Crystal; Space group; Case; Theory; Calculated min. direct gap [eV]; experimental value
Hg2Zn3S5; -; (11-20) film, about 8 Å thick (on the ordered crystal's own axes), with Se for the outermost S; r2SCAN+rVV10; 1.803; -
CuSbS2; Pnma; (100) surface, 15.0 Å film; PBEsol; 0.581; bulk CuSbS2 (orthorhombic chalcostibite, Pnma): smallest direct gap = 1.41 eV (powder, UV-VIS-NIR diffuse reflectance)
Sb2Se3; Pnma; sheet, 1 layer; PBE0@PBE; 1.988; bulk Sb2Se3 (orthorhombic, Pnma): smallest direct gap = 1.17 eV (298 K)
In5GaSe6; No. 8; freestanding sheet, layer count 2; r2SCAN+D3(BJ); 1.542; -
GeSiO4; No. 113; -; LDA; 2.837; -
ε-InSe; P-6m2; sheet, 1 layer; HSE06@PBE; 2.383; InSe (P-6m2): optical gap = 1.9 eV (film, 2 layers, 300 K, photoluminescence)
BiSbBr6; No. 5; freestanding sheet, layer count 2; HSE06+D3(BJ); 3.176; -
SnZnSeTe(11-20) surface; No. 160; 6.1 Å thin film; PBEsol; 0.436; -
orthorhombic GeS; -; -; rev-vdW-DF2; 1.144; smallest direct gap = 1.6 eV (single crystal, room-temperature absorption)
rutile SnO2; No. 136; -; PBE0@PBE; 3.540; band gap = 3.6 eV (n-type)
GeSi7; No. 35; -; PBE; 0.405; -
InAlPSb; No. 160; -; revTPSS; 0.269; -
rock-salt PbSe; Fm-3m; -; HSE06@PBE; 0.686; smallest direct gap = 0.29 eV (rocksalt, 300 K)
Sb4S3Se3; Pmn21; sheet, 1 layer; PBE0@PBE; 2.511; Sb4S3Se3 (alloy, Pnma): band gap = 1.33 eV (nanostructure, optical absorption)
Sn2GeSeTe2; No. 11; -; PBE; 0.241; -
B4 ZnO(10-10) surface; -; 5.6 Å thin film; RPBE+D3; 1.350; bulk ZnO (wurtzite, P63mc): band gap = 3.2 eV